First-principles data

Crystal  Space group  System  expt.  Functional  Remark  Result
CO3Sr  R3m  under uniaxial strain of +1.5% in the [0001] direction  -  DFT-r2SCAN  -  energy relative to the unstrained structure 0.167 meV per atom; uniaxial stress σ (positive in tension) 0.626 GPa
GaHf3Rh6Zn2  Immm  -  -  r2SCAN+SOC  doubtful: it includes the strain energy of another functional's geometry  alloy formation enthalpy from the Fm-3m parent compounds HfRh2Zn and HfRh2Ga -3.797 meV per atom
GeMg2  P4/nmm  -  GeMg2 (Fm-3m): band gap = 0.74 eV (extrapolated to 0 K)  HSEsol  -  theoretical bandgap 0.00 eV
O8Pt4Sr  R-3m  -  -  DFT-HSE06  -  theoretical bandgap 0.00 eV